## ordered AlAs₀.₇₅Sb₀.₂₅ [Pmm2]
r2SCAN results
calculated smallest direct gap: 1.201 eV

## ScLaBiFeO₆ [R3], +2.4% biaxial strain in the (0001) plane
mBJ results
largest spin moment on one atom: 4.104 μB

## Ag₂NiGaF₇ weberite
PBE+U results
lattice constant a: 7.377 Å
lattice constant b: 10.40 Å
lattice constant c: 7.847 Å
lab value: a = 7.255, b = 10.28, c = 7.65 Å (powder, on the paper's own axes)

## ordered AlP₀.₃₇₅As₀.₆₂₅ [Pm], -2.4% uniaxial strain along [001]
PET-OMat-S (machine-learned potential) results
energy relative to the unstrained cell: 5.189 meV/atom
uniaxial stress, positive in tension: -3.070 GPa

## LiBS₂ [P3m1], +2% uniaxial strain along [0001]
GW (G₀W₀@PBE) results
calculated band gap: 1.90 eV

## NbCrCN [P3m1], on the lattice of NbMoCN
LDA results
remark: doubtful
density of states within about 0.2 eV of the Fermi level: 0.526 states/eV per atom
mean Fermi velocity: 2.232 10⁵ m/s

## B₂TaNbO₈ [I-4m2]
MACE-MPA-0 (machine-learned potential) results
lowest optical phonon at the zone centre (negative if imaginary): 171.4 cm⁻¹

## CdBi₅ [P-62m], at 6 GPa
PBEsol results
volume: 26.7 Å³ per atom

## NaLiTe2 [P63/mmc], at 1.5 GPa
PBEsol results
volume: 26.7 Å³ per atom

## Fe₅SnN₆ [C2/m]
PET-OMat-S (machine-learned potential) results
remark: without LO-TO splitting
top optical phonon: 529 cm⁻¹

## ZrMoS5 [Pm], at 6 GPa
PBE results
remark: doubtful
density of states within about 0.2 eV of the Fermi level: 0.175 states/eV per atom

## Y3ScO6 [Cmc21]
MACE-MPA-0 (machine-learned potential) results
volume: 13.9 Å³ per atom

## In₄NP₂As [Amm2], at 8 GPa
RPBE results
density of states within about 0.2 eV of the Fermi level: 0.098 states/eV per atom

## MoSeTe [Pm], +0.8% biaxial strain in the (001) plane
rev-vdW-DF2 results
longest distance from Se to its first shell of neighbours: 2.575 Å
strain normal to the (001) plane: -0.417 %

## GeSi₂C₃ [P6₃mc], -2.4% biaxial strain in the (11-20) plane, other dimensions held
GLLB-SC results
mean electron mass: 0.43 electron masses

## Co₂FeSi [Fm-3m]
WC results
remark: doubtful
density of states within about 0.2 eV of the Fermi level: 0.875 states/eV per atom
spin polarisation near the Fermi level: -56.53 %

## ordered Hf₀.₅Ti₀.₅S₂ [P-3m1], +2% biaxial strain in the (0001) plane
r²SCAN+D3(BJ) results
remark: without LO-TO splitting
top optical phonon: 349 cm⁻¹

## ordered SnS₁.₅Se₀.₅ [Cm], Cm order with 42% unlike pairs
PBE+D3(BJ) results
energy relative to the Cm order with 33% unlike pairs: 0.250 meV/atom

## Sc₃GaSi [Pm-3m]
PBE+rVV10L results
remark: doubtful
density of states within about 0.2 eV of the Fermi level: 0.645 states/eV per atom

## Be₂LaN₂Cl [P-6m2]
HSE06@PBE results
calculated band gap: 3.08 eV

## ZnSnO3 [C2/m]
rigid-ion Morse (force field) results
volume: 12.1 Å³ per atom

## ordered GeSe₀.₅Te₀.₅ [Pmn2₁], +1.12% shear strain between [001] and [010]
rev-vdW-DF2 results
remark: doubtful: the gap is so narrow that the bands may be inverted
mean electron mass: 0.29 electron masses

## Cu₃Ni [I4/mmm], +2% uniaxial strain along [100]
MEAM (force field) results
volume: 11.6 Å³ per atom

## Ti₃Ir₃GeSi₂ [P-6], +2% biaxial strain in the (0001) plane
PBEsol results
density of states within about 0.2 eV of the Fermi level: 0.874 states/eV per atom
energy relative to the unstrained cell: 13.89 meV/atom
mean in-plane stress, positive in tension: 7.495 GPa

## La₂Pd₂Bi [P4/mbm]
PET-MAD-S 1.6 (machine-learned potential) results
volume: 25.6 Å³ per atom

## ordered Hf₀.₅Zr₀.₅O₂ [P-4m2]
PBE results
volume: 11.4 Å³ per atom

## ReRu [Pm-3m]
RPBE results
remark: doubtful: it includes the strain energy of another functional's geometry
energy of formation: 0.57 eV per atom

## YNi₂Si₂ [I4/mmm], on the lattice of YPd2Si2
PET-MAD-S 1.6 (machine-learned potential) results
lowest optical phonon at the zone centre (negative if imaginary): 125.6 cm⁻¹

## Cu2ZnSnO4 [P-3m1], -2.4% biaxial strain in the (0001) plane, other dimensions held
PBEsol results
remark: doubtful
net moment: 0.07 μB per atom

## 4H-Ge, +2.25% biaxial strain in the (0001) plane, other dimensions held
PBE0 results
remark: doubtful: the step to a band edge, which was taken from another method's bands, may not hold here
calculated band gap: 0.36 eV

## PbTa₄C₄Sn [P3m1]
AM05 results
density of states within about 0.2 eV of the Fermi level: 0.232 states/eV per atom

## ScPb₂NbO₆ [Amm2]
PBEsol results
volume: 13.7 Å³ per atom